Calculated properties

copper oxide (CuO) (No. 131), uniaxial [110] strain of +1%
functional: PBEsol
electronic DOS in a window of about ±0.2 eV centered on the Fermi energy: 0.559 states/eV per atom
mean Fermi speed: 2.968 10⁵ m/s

InBN2 (P3m1)
functional: PET-OMat-S (machine-learned potential)
average volume per atom: 10.8 Å³/atom

BaSrPb2O6 (Imm2)
functional: PBEsol
average volume per atom: 15.3 Å³/atom

BGaP<sub>2</sub> (No. 115), with the lattice vectors of InBP<sub>2</sub>
functional: r2SCAN
minimum optical phonon frequency ω<sub>min</sub> at the Γ point (imaginary modes negative): 183.3 cm^-1

O<sub>5</sub>SbTa (No. 107)
functional: CHGNet 0.3.0 (machine-learned potential)
K<sub>0</sub>: 115 GPa

6H-SiC (P63mc), +2% biaxial strain in the (10-10) plane, other dimensions held
functional: PBE
avg. NN distance r<sub>NN</sub>: 1.908 Å
shortest C–neighbor distance in the first coordination shell: 1.907 Å
maximum distance from C to its first-shell neighbors: 1.938 Å

ordered Ge<sub>0.5</sub>Si<sub>0.5</sub>O<sub>2</sub> (No. 150)
functional: vdW-DF-cx
remark: doubtful
orientationally averaged effective hole mass (harmonic average): 2.093 m₀

zinc-blende AlAs, +1.5% [111] uniaxial strain, lateral dimensions fixed
functional: RPBE
calculated smallest valence-to-conduction band gap at the same k-point: 1.857 eV
experimental value: unstrained AlAs (zincblende, F-43m): smallest direct gap = 2.95 eV (300 K)

NaLiBi2O6 (R3)
functional: mBJ
electron effective mass m*: 0.69 m₀

NiAl<sub>2</sub> intermetallic (No. 164), uniaxial [0001] strain of -1.6%
functional: EAM (force field)
remark: without LO-TO splitting
top zone-centre optical mode: 341 cm^-1

CuPt-ordered In<sub>0.5</sub>Ga<sub>0.5</sub>P (No. 160)
functional: RPBE
average volume per atom: 24.4 Å³/atom

rock-salt SnTe (No. 225), +2.25% isotropic strain within the (0001) plane
functional: PET-OMat-S (machine-learned potential)
energy relative to the unstrained structure: 3.580 meV/atom
mean in-plane stress (negative in compression): 0.842 GPa

ordered Hf<sub>0.25</sub>Zr<sub>0.25</sub>Ti<sub>0.5</sub>Si (No. 6)
functional: PBEsol
electronic DOS in a window of about ±0.2 eV centered on the Fermi energy: 0.297 states/eV per atom

NdOI (P4/nmm)
functional: PBEsol
net magnetic moment μ: 1.00 Bohr magnetons per atom

α-PbF2 (Pnma)
functional: PBEsol
minimum optical phonon frequency ω<sub>min</sub> at the Γ point (imaginary modes negative): 22.74 cm^-1
orientationally averaged electronic relative permittivity ε<sub>r</sub>,∞: 3.704
n<sub>avg</sub> (long-wavelength limit, mean over directions): 1.925
experimental value: refractive index = 1.847 (at 589 nm, cation coordination 9, mean if anisotropic); PbF2 (phase not stated): electronic permittivity = 3.08

ordered Ta<sub>0.5</sub>Nb<sub>0.5</sub> (No. 129), -1% isotropic strain within the (001) plane
functional: PBE
(001) out-of-plane strain: 1.257 %

Si (C2/m), +3.6% uniaxial strain along [100], other dimensions held
functional: optB88-vdW
remark: doubtful
electron effective mass m*: 0.27 m₀
experimental value: unstrained Si (phase not stated): electron mass = 0.19 m_e (lowest value of the anisotropic mass)

Bi4OSe4Te (Cm)
functional: MACE-MPA-0+D3(BJ) (machine-learned potential)
minimum optical phonon frequency ω<sub>min</sub> at the Γ point (imaginary modes negative): 27.40 cm^-1

NbW2Mo (P2/m), -1% biaxial strain in the (001) plane
functional: r2SCAN
average volume per atom: 16.1 Å³/atom

AlGeHSr (No. 156)
functional: PET-OMat-S+D3(BJ) (machine-learned potential)
average volume per atom: 18.8 Å³/atom

ordered NiSe<sub>0.5</sub>S<sub>0.5</sub> (No. 187)
functional: PBEsol
electronic DOS in a window of about ±0.2 eV centered on the Fermi energy: 0.643 states/eV per atom
mean Fermi speed: 3.660 10⁵ m/s
G<sub>VRH</sub>: 13.89 GPa
Hill Young's modulus E<sub>H</sub>: 40.39 GPa
C<sub>11</sub>: 190.3 GPa
C<sub>12</sub>: 142.9 GPa

BaFH (No. 216)
functional: PBEsol
Poisson's ratio from the Hill-averaged bulk and shear moduli: 0.280
polycrystalline longitudinal sound velocity: 4.191 km s⁻¹
polycrystalline transverse sound velocity: 2.315 km s⁻¹
Debye temperature from elastic wave velocities: 283.4 K

ordered PtSSe<sub>0.75</sub>Te<sub>0.25</sub> (No. 156)
functional: PBE+D3(BJ)
density: 9.069 g/cm³
avg. NN distance r<sub>NN</sub>: 2.514 Å
a: 3.531 Å
c-axis lattice parameter: 21.59 Å
average nearest-neighbor distance at the 6-coordinate Pt site: 2.524 Å

lead cadmium telluride (PbCdTe<sub>2</sub>) (No. 31)
functional: PET-MAD-S 1.6 (machine-learned potential)
average volume per atom: 32.7 Å³/atom

Cu2ScAlO4 (C2/m)
functional: r2SCAN
electron effective mass m*: 0.67 m₀

Co<sub>3</sub>Pd<sub>5</sub>Ni<sub>2</sub> intermetallic (No. 156), uniaxial [11-20] strain of -1.5%
functional: SevenNet-l3i5 (machine-learned potential)
energy relative to the unstrained structure: 1.741 meV/atom
axial stress under uniaxial loading (tensile positive): -2.892 GPa

stannite Cu<sub>2</sub>FeS<sub>4</sub>Sn, uniaxial [110] strain of +1.5%
functional: LDA
net magnetic moment μ: 0.44 Bohr magnetons per atom

yttrium gallium indium nitride (YGa<sub>2</sub>InN<sub>4</sub>) (No. 119)
functional: MACE-MPA-0 (machine-learned potential)
minimum optical phonon frequency ω<sub>min</sub> at the Γ point (imaginary modes negative): -257.2 cm^-1

ordered Si<sub>0.5</sub>Ge<sub>0.5</sub> (No. 156), +3% isotropic strain within the (11-20) plane
functional: PBEsol
remark: doubtful
energy relative to the unstrained structure: 20.89 meV/atom

Al<sub>3</sub>AsP<sub>2</sub> (No. 156), with the lattice vectors of Ga<sub>3</sub>P<sub>2</sub>As
functional: PBEsol
K<sub>0</sub>: 87 GPa

Al2Pt (I4/mcm)
functional: MACE-MPA-0 (machine-learned potential)
average volume per atom: 16.2 Å³/atom
experimental value: Al2Pt (Fm-3m): volume = 17.20 Å³/atom (diffraction)

hexagonal ReVS2Te2 (P-6m2), under biaxial strain of +1% in the (0001) plane
functional: LDA
calculated band gap E<sub>g</sub>: 0.00 eV